- Sr₂ZnPBi (0 1 0) surface (P2₁/m), 8.9 Å thin film: PBEsol conduction band minimum below the vacuum level 3.21 eV
- 4H-Ag: AM05 density of electronic states g(E) within roughly 0.4 eV on either side of the Fermi level 0.283 states/eV per atom
- Mg4Co (C2/c), (001) surface, 11.7 Å film: PBEsol density of electronic states g(E) within roughly 0.2 eV on either side of the Fermi level 0.588 states/eV per atom, spin polarisation of the electronic states near the Fermi level -18.51 %, maximum site-projected spin moment 0.985 μB
- BiIn₃Au₉Sb₂ (R3): PBEsol (remark: doubtful: the cell and its end members may not have kept one structure) formation energy referenced to the P3m1 phases of Au₃InBi and Au₃InSb -1.777 meV atom⁻¹
- Cu₂Ni₃Ru₂ (112̄0) surface (R3̄m), 6.5 Å thin film: PBEsol WF 4.60 eV
- Li₅NaO₆ (R32): r2SCAN50 calculated VBM–CBM gap 8.20 eV
- Co₂Sb₃ (R3̄c): PBEsol lowest q = 0 optical phonon frequency ν_opt (minus sign if imaginary) 74.09 1/cm
- Al₂Ti (P6₃/mmc): r2SCAN a 5.115 angstrom, unit cell dimension c 8.371 angstrom, mass density 3.566 g/cc, mean nearest-neighbor separation 2.671 angstrom, minimum interatomic distance 2.484 angstrom; vs expt.: Al2Ti (I41/amd): density = 3.512 g/cm³ (X-ray density)
- karrooite (Ti₂MgO₅) (Cmcm), Cu on the Ti site, dopant: Cu, 12.5%: PBE0 (remark: doubtful) calculated largest E_g near the Fermi energy 2.371 eV; vs expt.: undoped Ti2MgO5 (pseudobrookite, Cmcm): band gap = 3.4 eV
- AlTa₂C MAX phase, Mn on the Al site, dopant: Mn, 12.5%: PBEsol density of electronic states g(E) within roughly 0.4 eV on either side of the Fermi level 0.375 states/eV per atom, spin polarisation of the electronic states near the Fermi level 0.31 %, total spin moment per cell 3.028 μB, maximum site-projected spin moment 3.136 μB
- ZnPt₃La₄ (Pmm2): r2SCAN a 4.018 angstrom, lattice constant b 4.566 angstrom, unit cell dimension c 11.27 angstrom
- BiCaO₃ (R3̄): MACE-MPA-0 (machine-learned potential) elastic stiffness constant C44 49.95 GPa, isotropic Poisson ratio (VRH) 0.303, longitudinal wave velocity of the polycrystalline aggregate 5.151 km/s, aggregate shear-wave velocity V_S 2.737 km/s, elastic-constant Debye temperature T_D 366.0 K
- Ca3Mg2Al7 (C2/m): OFR2 density of electronic states g(E) within roughly 0.4 eV on either side of the Fermi level 0.412 states/eV per atom
- BiCu₇O₁₂ (Im3̄): HISS density of electronic states g(E) within roughly 0.4 eV on either side of the Fermi level 0.217 states/eV per atom
- H₂HgNCl (Pmma), 2D sheet, number of layers: 2: r2SCAN+D3(BJ) cleaving energy 1.71 J/m^2
- Ir₂Ba₂BGe₂ (0 1 0) surface (C2/m), 8.6 Å thin film: PBEsol density of electronic states g(E) within roughly 0.2 eV on either side of the Fermi level 0.494 states/eV per atom
- Al₄CuNi₂ (R3m), neutral Al-site vacancy (site 1 of 4), supercell of 28 atoms: r2SCAN density of electronic states g(E) within roughly 0.4 eV on either side of the Fermi level 0.490 states/eV per atom
- Zn₄Mg₂S₃Se₃ (Pm), Br on the Se site (site 3 of 3), 1-in-6 replacement: r2SCAN+rVV10 (remark: doubtful: it includes the strain energy of another functional's geometry) ΔE_sub 1.67 eV
- Mo₃TiS₆Se₂ (Pmm2), neutral S antisite on the Se site, 24-site supercell, all Δμ = 0 relative to the elemental phases: HSE06+D3(BJ) (remark: doubtful: it includes the strain energy of another functional's geometry) energy of formation -0.37 eV
- InFeZr₂ (P4/mmm): HSE06 net magnetization 0.20 μ_B/atom
- SrAsH (1 1 0) surface (P2₁/m), 6.3 Å thin film: HSE06 extent of the slab's atomic coordinates along the surface normal 5.571 angstrom, minimum interatomic distance 1.536 angstrom
- AlInO₃, thin film exposing the (100) face, ~10 Å thick, indexed on the ordered crystal's axes: PBEsol a 5.062 angstrom, lattice constant b 7.402 angstrom, mean nearest-neighbor separation 1.921 angstrom, out-of-plane distance between the outermost atoms 9.675 angstrom
- UB₂C (Pmma): HSE06 density of electronic states g(E) within roughly 0.4 eV on either side of the Fermi level 0.618 states/eV per atom
- half-Heusler RuHfSb (1 1 0) surface, 17.7 Å thin film: TM calculated VBM–CBM gap 0.00 eV
- Sc2SbTe (R-3m), (11-20) surface, 6.2 Å film: HISS calculated VBM–CBM gap 0.00 eV
- CdO (Fm-3m): rev-vdW-DF2 cell volume per atom 13.3 Å³/atom; vs expt.: volume = 12.94 Å³/atom (diffraction)
- Mn2As2O7 (C2/m), (110) surface, 15.7 Å film: PBEsol+SOC (remark: not the ground state) net magnetization 0.91 μ_B/atom
- ScPdNiGa (F-43m), neutral Ni-on-Pd antisite, 32-atom cell: r2SCAN+rVV10 density of electronic states g(E) within roughly 0.4 eV on either side of the Fermi level 0.575 states/eV per atom
- YPt2In, (010) film, about 9 Å thick (on the ordered crystal's own axes): PBEsol a 5.615 angstrom, lattice constant b 6.838 angstrom, mean nearest-neighbor separation 2.768 angstrom, out-of-plane distance between the outermost atoms 6.824 angstrom
- Pd3As (P1), neutral H interstitial, 32-atom cell, Pd-rich: PET-OMat-S (machine-learned potential) energy of formation 0.13 eV
- ZrO2 (C2/m), neutral Zr vacancy (site 1 of 2), 36-atom cell: PBEsol total spin moment per cell 4 μB, maximum site-projected spin moment 0.672 μB
- Bi2MoO6 (P42/mnm), Sb substituting for Bi, 1 in 8: optB86b-vdW calculated largest E_g near the Fermi energy 0.823 eV, calculated energy separation between the highest filled and lowest empty states 0.823 eV; vs expt.: undoped Bi2MoO6 (Pca21): band gap = 2.7 eV (approximate value)